Calculated properties

Task: estimate the PBEsol result for α-LiGaO2 (-1.5% uniaxial strain parallel to [0001]).
Answer: volume 9 Å³/atom
In the lab, unstrained LiGaO2 (Pna21) shows a volume of 10.75 Å³/atom (diffraction).

Q: What does r2SCAN+SOC give for Ge2 Ru1 Sc1 (space group Fm-3m, cubic)?
A: The volume is 16 Å³/atom.

Task: estimate the PBEsol result for Ga2 N1 Sb1 (space group R3m, rhombohedral).
Answer: volume 18 Å³/atom

Q: What does r2SCAN give for Si11 Sn1 (space group P3m1, trigonal)?
A: The volume is 21 Å³/atom.

Q: What does PBE give for Nb1 Y1 (space group R-3m, rhombohedral)?
A: The volume is 23 Å³/atom.

Task: estimate the PET-OMat-S+D3(BJ) (machine-learned potential) result for NbCl2Br2 (space group Cm) (at 6 GPa).
Answer: volume 22 Å³/atom

Task: estimate the AM05 result for GaY2As3 (space group Cmcm) (at 6 GPa).
Answer: volume 25 Å³/atom

Task: estimate the PBEsol result for Sc3Zn2CdGa3O12 (space group Cm) (-2% uniaxial strain along [010]).
Answer: volume 11 Å³/atom

Task: estimate the PET-OMAD-S (machine-learned potential) result for Sn1 Te2 Zn1 (space group R-3m, rhombohedral) (P = 3 GPa).
Answer: volume 25 Å³/atom

Task: estimate the r2SCAN result for CaF2 (space group Fm-3m) (+1.5% uniaxial strain along [110]).
Answer: volume 14 Å³/atom
As measured, unstrained CaF2 (Fm-3m) has a volume of 13.59 Å³/atom (diffraction).

Q: What does PBE+U give for LiSrNiF6 (space group P-31c)?
A: The volume is 14 Å³/atom.

Task: estimate the PBE result for Cr1 P2 V1 (space group Imm2, orthorhombic).
Answer: volume 13 Å³/atom

Q: What does PET-MAD-S 1.6 (machine-learned potential) give for C2 Ge5 Si1 (space group R3m, rhombohedral) (+2% (0001) biaxial strain)?
A: The volume is 17 Å³/atom.

Task: estimate the MACE-MPA-0 (machine-learned potential) result for FeB-type HfSi (-2% uniaxial strain parallel to [100]).
Answer: volume 17 Å³/atom
Experiment gives unstrained HfSi (Pnma) a volume of 16.97 Å³/atom (diffraction).

Task: estimate the vdW-DF-cx result for Ni3 Pb2 Zn3 (space group Pmm2, orthorhombic).
Answer: volume 16 Å³/atom

Task: estimate the GFN1-xTB (tight binding) result for Ge9Si (space group R3m) (-1.5% biaxial strain in the (0001) plane).
Answer: volume 24 Å³/atom

Task: estimate the PBE result for N8 Si3 Zr3 (space group Pm, monoclinic).
Answer: volume 14 Å³/atom

Q: What does PET-OMAD-S+D3(BJ) (machine-learned potential) give for Mo3 S3 Se5 W1 (space group P3m1, trigonal) (+1.6% (0001) biaxial strain)?
A: The volume is 18 Å³/atom.

Task: estimate the PBEsol result for C2 Ge2 Si3 Sn1 (space group Cm, monoclinic) (-1% uniaxial strain parallel to [001]).
Answer: volume 17 Å³/atom

Task: estimate the PBEsol result for Ti2V2CN (space group C2/m) (-0.5% biaxial strain in the (001) plane).
Answer: volume 11 Å³/atom

Task: estimate the PET-OMAD-S (machine-learned potential) result for CsCl-type AuMg.
Answer: volume 17 Å³/atom
As measured, it has a volume of 17.31 Å³/atom (diffraction).

Q: What does SCAN give for rock-salt TiC (space group Fm-3m, cubic)?
A: The volume is 10 Å³/atom.
Experimentally, it has a volume of 10.13 Å³/atom (diffraction).

Q: What does PBE give for Mg2 O6 Si1 Sn1 (space group R3, rhombohedral) (+0.75% (10-10) biaxial strain)?
A: The volume is 10 Å³/atom.

Task: estimate the PBE result for Ba2TiMoO6 (space group P4/mmm).
Answer: volume 13 Å³/atom